Calculated properties

| crystal | symmetry | method | remark | top zone-centre optical mode [cm-1] | experimental value |
|---|---|---|---|---|---|
| tetragonal AsLuO4 | I41/amd | PET-OMAD-S (machine-learned potential) | without LO-TO splitting | 832 | highest zone-centre phonon 905 cm⁻¹ (polarised Raman) |